Calculated properties

Ba2Sc2S5 (Ima2), at the lattice parameters of Ba2Lu2S5 / B3LYP / computed min. direct gap: 2.970 eV
Mg2SbPO6 (Cmcm) / PET-OMat-S (machine-learned potential) / V/N: 12.6 Å^3/atom
CsGeO6Cl (P312), uniaxial [11-20] strain of -0.8% / HSE06 / computed energy band gap: 4.24 eV
Y3NiLiCuAl3 (P-62c), under biaxial strain of +2.4% in the (0001) plane / PBEsol / V/N: 19.1 Å^3/atom
Nb3MoAl4 (P-1) / SevenNet-0 (machine-learned potential) / compression modulus: 116 GPa
NiAs-type IrSn, under biaxial strain of -0.75% in the (11-20) plane / PET-OMAD-S (machine-learned potential) / E_strain: 1.084 meV per atom / ⟨σ_∥⟩ (tension positive): -1.301 GPa
MoCr2C (Cmcm), uniaxial [100] strain of +1.5% / r²SCAN / V/N: 10.5 Å^3/atom
MgAg2TiSe4 (I-4) / BEEF-vdW / V/N: 27.4 Å^3/atom
TaMoCo5Pt (Amm2) / PBEsol / length of lattice vector a: 4.137 Å / b-axis length: 5.254 Å / length of lattice vector c: 8.865 Å / theoretical density: 13.21 g/cm3 / mean nearest-neighbour distance: 2.490 Å
Nb5Cr (Cmmm), +2% biaxial strain in the (001) plane / r²SCAN-L / electronic DOS in a window of about ±0.2 eV centered on the Fermi energy: 1.296 states/eV per atom
C18H10Cl2O2Se2 (P-1), at 1 GPa / MACE-MPA-0+D3(BJ) (machine-learned potential) / V/N: 11.4 Å^3/atom
CrHf2NbN4 (C2/m) / PBEsol+DMFT / max. long-lived d moment (PM state): 2.224 μB / maximum equal-time d-shell moment: 2.628 μB
Ba2BiTaO6 (R-3) / WC / computed energy band gap: 2.50 eV; vs measured: Ba2BiTaO6 (R-3): band gap 3.2 eV (film, 40 nm, optical absorption)
Cr2OTeBr2 (Pmmn), external pressure of 1 GPa / rVV10 / electronic DOS in a window of about ±0.4 eV centered on the Fermi energy: 0.517 states/eV per atom / degree of spin polarisation around E_F: 84.71 % / largest local spin magnetic moment μ_spin: 3.067 μB
Co4PdPt3 (P-6m2) / MACE-MPA-0 (machine-learned potential) (remark: without LO-TO splitting) / highest phonon wavenumber at q = 0 (without LO–TO splitting): 227 cm⁻¹
InTlF6 (P-3) / PBEsol / computed energy band gap: 2.49 eV
LiAgAl2Sn2Se8 (Imm2), uniaxial [001] strain of +1% / PBEsol / V/N: 23.3 Å^3/atom
W2Pd3Pt3 (C222) / HSE06 (remark: without LO-TO splitting) / highest phonon wavenumber at q = 0 (without LO–TO splitting): 236 cm⁻¹
TiSnPtSe6 (P3m1) / r²SCAN+D3(BJ) / length of lattice vector a: 3.706 Å / length of lattice vector c: 17.59 Å / theoretical density: 6.630 g/cm3 / mean nearest-neighbour distance: 2.591 Å
Y2ReRu2 (Immm) / PBEsol / E_form: -0.18 eV atom⁻¹
Ta4C3P (R-3m) / WC / computed energy band gap: 0.00 eV
Li2SrO2 (P-3m1) / MACE-MPA-0 (machine-learned potential) / compression modulus: 73 GPa
VSn2 (I4/mcm) / BEEF-vdW / V/N: 20.7 Å^3/atom; vs measured: VSn2 (Fddd): volume 20.24 Å³/atom (diffraction)
Fe4Pt3Mn (C2/m) / HSE06 / electronic DOS in a window of about ±0.2 eV centered on the Fermi energy: 0.427 states/eV per atom / degree of spin polarisation around E_F: -52.13 % / largest local spin magnetic moment μ_spin: 3.918 μB